{"compound": "orthorhombic ordered Sn₀.₅Si₀.₅O₂", "space_group": "Cmmm", "method": "PBE0@PBE", "computed E_gap [eV]": 4.85}
{"compound": "orthorhombic antimony sulfide bromide (SbSBr)", "space_group": "Pnma", "experimental value": "a = 8.2, b = 3.95, c = 9.7 Å (diffraction, on the paper's own axes), density 4.94 g/cm³ (298 K, X-ray)", "method": "PBE+D3(BJ)", "unit cell dimension a [angstrom]": 8.178, "b lattice parameter [angstrom]": 3.929, "unit-cell parameter c [angstrom]": 9.709, "calculated density [g/cm³]": 4.976, "⟨dNN⟩ [angstrom]": 2.654, "average distance d_avg from Sb to the 5 nearest atoms [angstrom]": 2.743}
{"compound": "monoclinic Al2 Ga2 In1 N6 Y1", "space_group": "Cm", "method": "SevenNet-0 (machine-learned potential)", "average volume per atom [A^3/atom]": 13.2}
{"compound": "monoclinic ordered BiSbSe₁.₅S₁.₅", "space_group": "Cm", "method": "PET-MAD-S 1.6+D3(BJ) (machine-learned potential)", "average volume per atom [A^3/atom]": 26.4}
{"compound": "orthorhombic Cd1 Pt2 Sr2 (100)", "space_group": "Immm", "system": "9.1 Å film", "method": "DFT (r2SCAN)", "remark": "doubtful", "density of electronic states g(E) within roughly 0.2 eV on either side of the Fermi level [states/eV per atom]": 0.435}
{"compound": "Ba1 Mn2 P2", "system": "(101)-oriented film, about 7 Å thick, with As for the outermost P", "method": "DFT (PBEsol)", "⟨dNN⟩ [angstrom]": 2.453, "thickness between the outermost atoms [angstrom]": 6.399, "nearest-neighbor distance between a substituted site and the rest of the film [angstrom]": 2.318}
{"compound": "K4Na4AsPCl2", "space_group": "Pm", "method": "PET-OMat-S (machine-learned potential)", "polycrystalline shear modulus in the Voigt-Reuss-Hill approximation [GPa]": 5.20, "E_Hill [GPa]": 12.85, "highest Gamma-point phonon wavenumber of the calculated cell [cm-1]": 220.0, "K₂Na₂PCl–K₂Na₂AsCl mixing energy (Pmn21 endmembers as reference) [meV/atom]": 0.052, "νH": 0.235, "polycrystalline longitudinal sound velocity [km s⁻¹]": 2.811}
{"compound": "monoclinic zinc tin trioxide (ZnSnO₃)", "space_group": "C2/m", "system": "(001)-oriented surface, 15.1 Å film", "method": "DFT (PBE)", "remark": "doubtful: it includes the strain energy of another functional's geometry", "surface energy [J m⁻²]": 0.83}